CdSiAsN in I212121, No. 24 by DFT-PBEsol => minimum optical phonon frequency ω_min at the Γ point (imaginary modes negative) -44.94 cm-1
Ta2W5 in C2/m, No. 12, (001) biaxial strain, ε = +1% by EAM (force field) => atomic volume 16.6 Å³/atom
ordered Ta0.5Nb0.5Sn2 in I422, No. 97, (110) biaxial strain, ε = +3% by DFT-r2SCAN => length of lattice vector a 6.998 Å, length of lattice vector c 5.721 Å, crystallographic density D_x 8.885 g/cm3, average nearest-neighbor distance ⟨d_NN⟩ 2.946 Å, shortest Sn–neighbor distance in the first coordination shell 2.945 Å, distance from Sn to its farthest first-shell neighbor 3.757 Å
CaPdAgSi2 in I-4m2 by PET-OMat-S (machine-learned potential) => minimum optical phonon frequency ω_min at the Γ point (imaginary modes negative) 98.33 cm-1
Hf2Co6B in Fm-3m, No. 225 by MACE-MPA-0 (machine-learned potential) => shear modulus (VRH average) 78.85 GPa, VRH Young's modulus 206.9 GPa, elastic stiffness coefficient c11 267.7 GPa, elastic stiffness coefficient c12 140.7 GPa, elastic stiffness coefficient c44 91.14 GPa, Poisson's ratio from the Hill-averaged bulk and shear moduli 0.312
InGa2Al3As6 in P3m1, No. 156, +1.6% uniaxial strain parallel to [11-20] by DFT-r2SCAN => CBM effective mass 0.16 m_0
WSi2 in Pnma, No. 62, (001) biaxial strain, ε = -1.6% by mBEEF => DOS within ~0.4 eV of E_F 0.101 states/eV per atom
Nb3Rh in Pm-3n, No. 223 by DFT-r2SCAN => atomic volume 17.0 Å³/atom [lab value: volume 16.73 Å³/atom (diffraction)]
Ga4AlInN6 in R3 by DFT-r2SCAN => bulk elastic modulus 187 GPa
W3VS8 in P-6m2, No. 187 by DFT-HSE06 => maximum local spin moment 1.142 Bohr magnetons
Zr2W3TiC6 in P4mm, No. 99 by DFT-PBEsol => formation energy -0.38 eV atom⁻¹
β-quartz GeO2 in P6222, No. 180 by DFT-PBEsol => atomic volume 16.4 Å³/atom [lab value: GeO2 (P42/mnm): volume 9.20 Å³/atom (diffraction)]
YGe2 in Cmcm, No. 63, with the lattice vectors of YSi2 by BEEF-vdW => DOS within ~0.2 eV of E_F 0.413 states/eV per atom
CaIrAlO6 in P-31c, No. 163 by SevenNet-0 (machine-learned potential) => elastic stiffness coefficient c44 32.65 GPa, Poisson's ratio from the Hill-averaged bulk and shear moduli 0.327, polycrystalline longitudinal elastic wave velocity v_l 5.046 km s⁻¹, speed of sound (shear waves, polycrystal) 2.556 km s⁻¹, elastic Debye temperature θ_D 368.8 K
Hf4ZrS6Se4 in P3m1, at 2 GPa by HSE06+D3 => theoretical direct band gap 2.011 eV, orientationally averaged effective hole mass (harmonic average) 0.329 m_0
Ni4Ag3In3 in P2/m, No. 10 by DFT-r2SCAN => atomic volume 16.7 Å³/atom